Simulation summary

tetragonal NaPb3 in P4/mmm was studied in SCAN, where its mean density of states in a window of roughly ±0.4 eV centred on E_F equals 0.401 states/eV per atom.

HfTiGe2Si2 in F222 (-2% uniaxial strain along [100]) was studied in DFT (PBEsol), where its cell length a equals 4.884 Å, its cell parameter along the b axis equals 8.535 Å, its c-axis lattice parameter equals 8.876 Å, its D_calc equals 7.681 g cm⁻³, its average distance from each atom to its closest neighbor equals 2.620 Å and its smallest first-neighbour distance of germanium equals 2.609 Å.

Within HSEsol, trigonal La3O6Y in P3m1 is found to have a calculated lowest direct band-gap energy E_dir of 5.458 eV.

Within LAK, FeB-type TiSi in Pnma (+0.8% uniaxial strain along [010]) is found to have a calculated energy band gap of 0.0 eV. When unstrained TiSi (Pnma) is measured, the band gap is 0 eV (metallic, no gap).

tetragonal O3W in P-421m was studied in PET-OMAD-S (machine-learned potential), where its V/N equals 14 Å³/atom. In the lab, O3W (P21/c) shows a volume of 13.22 Å³/atom (diffraction).

Within DFT (PBE), Fe4Co in R-3m is found to have a formation energy from the elements of 0.0 eV per atom.

Within DFT (PBEsol), monoclinic CuSe2Y in P21/c (+3% biaxial strain in the (100) plane) is found to have a longest Se bond length in the first coordination shell of 2.627 Å and a relative change in the (100) interplanar spacing of -3.301 %.

Within SCAN, H2MnFeO4 in Pmc21 is found to have a net magnetic moment μ of 0.1 μ_B/atom.

rhombohedral Mg4S2SeTe in R3m was studied in DFT (PBEsol), where its formation energy from the elements equals -1.2 eV per atom.

Within DFT (PBE), tetragonal Al2BiLuO6 in P4/mmm (at 5 GPa) is found to have a cell length a of 5.246 Å, a c-axis lattice parameter of 3.699 Å, a D_calc of 8.709 g cm⁻³, an average distance from each atom to its closest neighbor of 2.002 Å, a smallest first-neighbour distance of oxygen of 1.849 Å and a longest O bond length in the first coordination shell of 1.856 Å.

monoclinic ordered Ga1.5Al0.5O3 in Cm was studied in PBE+D3(BJ), where its CBM effective mass equals 0.25 m₀.

Within r2SCAN meta-GGA, tetragonal perovskite O3SnSr is found to have a relative total energy (Pm-3m phase taken as zero) of -27.97 meV atom⁻¹.